Calculated properties

Crystal; Symmetry; Functional; Atomic volume [Å3/atom]; experiment
Ba4BiSb; I4mm; PET-MAD-S 1.6 (machine-learned potential); 43.7; -
LiTa2S4; P-3m1; PBE+D3(BJ); 16.5; -
ferroelectric LiNbO3; R3c; MACE-MPA-0+D3(BJ) (machine-learned potential); 10.8; volume 10.62 Å³/atom (diffraction)
Pt2Ni2Cd3Sn3; Pm; r²SCAN; 18.9; -
L12 CeAl3; -; r²SCAN; 20.2; -
alpha-cristobalite SiO2; P43212; non-SCC DFTB (tight binding); 13.5; volume 14.35 Å³/atom (diffraction)
ordered Cd0.5Zn0.5Te; R3m; bond-order (force field); 30.7; -
ordered Hf2.5Ti0.5CrN4; I4/mmm; GGA-PBEsol; 10.6; -
B2SbP; P-4m2; GGA-PBE; 14.8; -
α-PtO2; P-3m1; vdW-DF-C09; 11.1; -
ordered Na0.5Li0.5NbN2; P2/m; GGA-PBEsol; 11.1; -
ScInAl2O6; R3; GGA-PBEsol; 10.0; -
PbGeCSi; P3m1; GGA-PBEsol; 19.6; -
ordered In0.75Ga0.25Se; Cm; PBE+D3(BJ); 28.1; -
ordered Sn0.5Ge0.5Te0.25Se0.75; Cm; GGA-PBE; 27.6; -
Tl3AsSe3; R3m; GGA-PBE; 31.8; volume 28.50 Å³/atom (diffraction)
ordered W1.5Mo0.5AlN3; Cm; GGA-PBE; 9.9; -
ordered Zn0.75Hg0.25Te; P-43m; MACE-MPA-0 (machine-learned potential); 31.5; -
PdTa2S3Se3; Cm; PBE+D3(BJ); 20.0; -
MnReNi4In2; P4/mmm; GGA-PBE; 14.1; -
Ca2ScVO6; I4/m; GGA-PBEsol; 11.3; -
Y2BiNbO7; Imma; PW91; 14.2; -
CuAl2-type CrSb2; I4/mcm; GGA-PBE; 20.4; CrSb2 (Pnnm): volume 22.59 Å³/atom (diffraction)
Ba2SnRuO6; P4/mmm; MACE-MPA-0 (machine-learned potential); 14.1; -